First-principles data

We ran LAK on a Te substitutional on As in ZB gallium(III) arsenide (substitution level 1/16) (remark: doubtful: it includes the strain energy of another functional's geometry) and found that its ΔE_sub is 1.4 eV.
We ran PBEsol0 on a Cl substitutional on O in AgYO2 [P63/mmc] (substitution level 1/16) (remark: doubtful) and found that its net spin magnetization integrated over the cell is 0.500 μB and its largest atomic spin magnetic moment is 0.099 μB.
We ran PBEsol on a neutral missing O atom (next to 1 Ga and 3 In) in ordered InGa0.5Al0.5O3 [P-6m2] (cell size N_atoms = 30) and found that its average outward breathing displacement of the defect's nearest neighbours is -0.033 Å and its largest displacement magnitude among host-lattice atoms is 0.158 Å.
We ran PBE on ordered PtGe0.5Si0.5 [Pmc21] and found that its formation enthalpy is -0.6 eV per atom.
We ran r2SCAN on Si substituting for Ge in Mg2TiGeO6 [R3] (1 in 4) and found that its a-axis lattice constant is 4.985 Å, its length of lattice vector c is 13.73 Å, its mean dopant–neighbour distance over the 6 closest atoms is 1.819 Å and its ΔV_atom/V_atom is -1.226 %.
We ran SevenNet-0 (machine-learned potential) on an I substitutional on Se (site 3 of 4) in ordered Mg0.2Zn0.8S0.2Se0.8 [Cm] (substitution level 1/12) and found that its ΔE_sub is 0.6 eV.
We ran PBE on a (100)-oriented slab of ordered Sc0.5In0.5N (~10 Å thick ({110} of the parent cubic lattice), outermost Sc replaced by Ga) (remark: doubtful) and found that its vacuum work function is 4.4 eV.
We ran HSE06@PBE on the (11-20) surface of wurtzite CdS [P63mc] (10.3 Å film) and found that its conduction band minimum below the vacuum level is 4.0 eV. Experiment gives CdS (P63mc) an electron affinity of 4.5 eV (n-type).
When beta-Zn2V2O7 [C2/m] is calculated with PBEsol, the largest normal-mode wavenumber at the simulation cell's Brillouin-zone center is 896.5 cm⁻¹.
When ordered Sn0.5Si0.5O2 [P321] is calculated with PBEsol, the formation enthalpy is -2.0 eV per atom.
We ran PBEsol on a N substitutional on O (2-fold site) in ZrCrO3 [Pnma] (8.33% N doping) (remark: not the ground state) and found that its net spin magnetization integrated over the cell is 13 μB and its largest atomic spin magnetic moment is 2.745 μB.
We ran PET-OMat-S (machine-learned potential) on Ga2InPSb2 [Imm2] and found that its cell volume per atom is 29 Å^3/atom.
When FeCo(11-20) [P-6m2] (3.6 Å thick film) is calculated with PBEsol, the density of states N(E) averaged over approximately EF ± 0.2 eV is 1.113 states/eV per atom and the spin polarization near the Fermi level is -53.03 %.
We ran PBEsol on SnCuAg [I4/mmm] and found that its cell volume per atom is 18 Å^3/atom.
We ran PBE on ordered AlAs0.5Sb0.5(11-20) [R3m] (4.2 Å thick film) and found that its E_surf is 0.5 J/m².
We ran HSE06 on a sheet of Sn4SO3 (remark: doubtful: it includes the strain energy of another functional's geometry) and found that its ΔE_mix vs. isostructural 2D SnO and 2D SnS is 104.3 meV atom⁻¹.
When α-PbO2-type GeO2 [Pbcn] is calculated with r2SCAN, the a-axis lattice constant is 4.318 Å, the unit-cell edge length b is 5.332 Å and the length of lattice vector c is 4.780 Å.
When ordered In0.8Ga0.2P0.6As0.4(11-20) [R3m] (8.3 Å thick film) is calculated with PBEsol, the theoretical band gap is 1.2 eV.
We ran PBEsol on NbTaCN [R3m] and found that its cell volume per atom is 11 Å^3/atom.
When ordered In0.2Ga0.4Al0.4As [Cm] is calculated with PET-MAD-S 1.6 (machine-learned potential), the formation enthalpy is -0.5 eV per atom.
When CsCl-type ruthenium monoaluminide is calculated with PBEsol, the cell volume per atom is 13 Å^3/atom. Measurements on it find a volume of 13.39 Å³/atom (diffraction).
When a nanosheet of ordered Sn0.5Ge0.5Se0.5Te0.5 [Pm] (1 layer thick) is calculated with rev-vdW-DF2 (remark: doubtful), the conduction band minimum below the vacuum level is 3.5 eV.
When PdTeSe(11-20) [P3m1] (9.8 Å thick film) is calculated with r2SCAN, the ⟨dNN⟩ is 2.514 Å, the slab thickness between the outermost nuclei is 7.576 Å and the smallest interatomic separation is 2.456 Å.
We ran r2SCAN on Ga4Al2As3P3 [P1] and found that its reciprocal of the direction-averaged inverse hole effective mass is 0.283 m₀ and its energy relative to the composition-weighted average of Ga2AlP3 and Ga2AlAs3 in their Cc forms is 7.689 meV atom⁻¹.